Calculated properties

When Mn3S2Se (Immm, No. 71) is calculated with PET-OMat-S (machine-learned potential), the volume per atom is 16.9 A^3/atom. When wurtzite CdTe(11-20) surface (P63mc, No. 186) (film thickness 4.7 Å) is calculated with PBE+D3(BJ), the EA is 3.37 eV. In the lab, CdTe (F-43m) shows an electron affinity of 4.28 eV (p-type). When ZnSnO3(100) surface (C2/m, No. 12) (film thickness 12.6 Å) is calculated with DFT-PBE, the EA is 5.58 eV. We ran DFT-r2SCAN on CdZnTe2(100) surface (Pmn21, No. 31) (film thickness 9.0 Å) and found that its EA is 3.38 eV. When Li2TaNbO6 (R3, No. 146) is calculated with DFT-PBEsol, the shear sound speed (polycrystalline) is 2.605 km s⁻¹ and the Debye temperature derived from elastic moduli is 389.1 K. When an atomically thin sheet of Mo2WSeS5 is calculated with DFT-PBE (remark: doubtful: it includes the strain energy of another functional's geometry), the alloy formation energy referenced to the corresponding Mo3SeS5 and W3SeS5 sheets is -1.902 meV per atom. We ran DFT-r2SCAN on HfSiC2(11-20) surface (R3m, No. 160) (film thickness 6.6 Å) and found that its EA is 2.79 eV. When TaSi3C4 (P3m1) is calculated with rSCAN, the electronic density of states near the Fermi level (within about 0.4 eV) is 0.143 states/eV per atom. We ran r²SCAN+D3(BJ) on Ru substituting for Al (site 5 of 6) in Al6P2AsSb3 (Pmm2, No. 25) (site fraction 1/24) and found that its largest atomic spin magnetic moment is 0.612 μB. We ran DFT-r2SCAN on a neutral interstitial Li atom in rock-salt ScAs (Fm-3m, No. 225) (32-atom supercell, Sc-rich conditions) and found that its defect formation enthalpy ΔHf is 0.58 eV. When zinc-blende GaBi(110) surface (film thickness 4.5 Å) is calculated with r²SCAN+rVV10, the calculated Eg^dir is 1.230 eV. We ran DFT-PBEsol on MoAlB MAB phase(001) surface (Cmcm, No. 63) (film thickness 4.6 Å) and found that its electronic density of states near the Fermi level (within about 0.2 eV) is 0.666 states/eV per atom. When HgZnS2 (P3m1) is calculated with PBEsol+D3(BJ) (remark: doubtful: it includes the strain energy of another functional's geometry), the heat of formation is -0.53 eV atom⁻¹. When a neutral S interstitial in SnGe3S2Se2 (Pm) (32-atom cell, from the pure elements) is calculated with DFT (LDA) (remark: doubtful: it includes the strain energy of another functional's geometry), the defect formation enthalpy ΔHf is 0.10 eV. When Br substituting for S (site 3 of 3) in NbMoS3Se (P3m1, No. 156) (site fraction 1/12) is calculated with PBE+D3(BJ), the electronic density of states near the Fermi level (within about 0.4 eV) is 0.282 states/eV per atom. We ran DFT-PBE on Ni3Fe (I4/mmm, No. 139) and found that its volume per atom is 11.1 A^3/atom. Measurements on Ni3Fe (Pm-3m) find a volume of 11.14 Å³/atom (diffraction).